DFT results

Li6MgTiN4 [No. 215] was studied in HSE06 hybrid DFT, where its computed least direct gap equals 4.49 eV. Within HSE06 hybrid DFT, SiSeS [I212121] is found to have a computed least direct gap of 3.56 eV, a density of 3.13 g/cm³ and an energy above competing phases of 54 meV/atom. As measured, SiSeS (phase not stated) has a density of 2.63 g/cm³ (orthorhombic, shock-synthesised). RbSeO2F [No. 19] was studied in HSE06 hybrid DFT, where its computed least direct gap equals 5.17 eV. P5S [No. 44] was studied in HSE06 hybrid DFT, where its computed least direct gap equals 2.21 eV. LaHSe [P-6m2] was studied in HSE06 hybrid DFT, where its computed least direct gap equals 3.21 eV. K3BeF5 [No. 140] was studied in HSE06 hybrid DFT, where its computed least direct gap equals 8.78 eV. Within HSE06 hybrid DFT, LaTaON2 [No. 74] is found to have a computed least direct gap of 1.48 eV. When LaTaON2 (alloy, Imma) is measured, the band gap is 2.0 eV (optical measurement). Within HSE06 hybrid DFT, CaRhH7 [No. 8] is found to have a computed least direct gap of 4.17 eV. Within r2SCAN meta-GGA, RbReO4 [No. 141] is found to have a computed least direct gap of 4.81 eV. Within r2SCAN meta-GGA, TeO2 [No. 43] is found to have a computed least direct gap of 4.38 eV. When TeO2 (alpha-TeO2 (paratellurite), P41212) is measured, the smallest direct gap is 3.79 eV (powder, diffuse reflectance spectroscopy). Within HSE06 hybrid DFT, NaY2AgS4 [No. 10] is found to have a computed least direct gap of 3.26 eV. Within HSE06 hybrid DFT, BaAuAs [No. 63] is found to have a computed least direct gap of 0.28 eV and a computed band gap with spin-orbit coupling of 0.25 eV. LiAlSiS4 [No. 16] was studied in HSE06 hybrid DFT, where its computed least direct gap equals 4.40 eV. Within HSE06 hybrid DFT, Sr4BiSbO [No. 107] is found to have a computed least direct gap of 1.68 eV. Within r²SCAN+U, MnF4 [No. 122] is found to have a computed least direct gap of 2.55 eV. TlBSe3 [No. 9] was studied in HSE06 hybrid DFT, where its computed least direct gap equals 2.13 eV. Within r²SCAN+rVV10, CsInSCl2 [No. 62] is found to have a computed least direct gap of 3.26 eV. TlTaBr5Cl3 [P-1] was studied in HSE06 hybrid DFT, where its computed least direct gap equals 2.65 eV and its computed band gap with spin-orbit coupling equals 2.57 eV. SrGaGeH [No. 156] was studied in HSE06 hybrid DFT, where its computed least direct gap equals 1.25 eV and its density equals 4.98 g/cm³. Mg2ScNbO6 [No. 146] was studied in HSE06 hybrid DFT, where its computed least direct gap equals 5.67 eV. BaCuAs [No. 194] was studied in HSE06 hybrid DFT, where its computed least direct gap equals 0.73 eV. Within HSE06 hybrid DFT, NbOI3 [C2] is found to have a computed least direct gap of 1.57 eV. Within HSE06 hybrid DFT, CaAgI3 [No. 167] is found to have a computed least direct gap of 4.15 eV. CsTlO2 [No. 166] was studied in r2SCAN meta-GGA, where its computed least direct gap equals 2.76 eV.